Crystal & Space group & Case & Functional & Volume [Å³ per atom] & experiment \\
\hline
scheelite-type YVO4 & I41/a & - & optB88-vdW & 12 & YVO4 (I41/amd): volume = 13.28 Å³/atom (diffraction) \\
lanthanum silver oxide (LaAgO₂) & P6₃/mmc & - & SevenNet-0 (machine-learned potential) & 20 & - \\
gold aluminum sulfide (AuAlS₂) & R-3m & - & DFT-r2SCAN & 19 & - \\
CaMg2Sb2 & P-3m1 & at 8 GPa & PET-OMAD-S (machine-learned potential) & 24 & CaMg2Sb2 (P-3m1) at ambient pressure: volume = 28.51 Å³/atom (diffraction) \\
Hf5Ru3 & P4/mmm & - & DFT (LDA) & 17 & - \\
CuScSe2 & I-42d & - & DFT (LDA) & 23 & - \\
SnSi2 & I41/amd & +1.6% biaxial strain in the (110) plane & GFN1-xTB (tight binding) & 25 & - \\
ScTlSSe & P-6m2 & - & optB88-vdW & 25 & - \\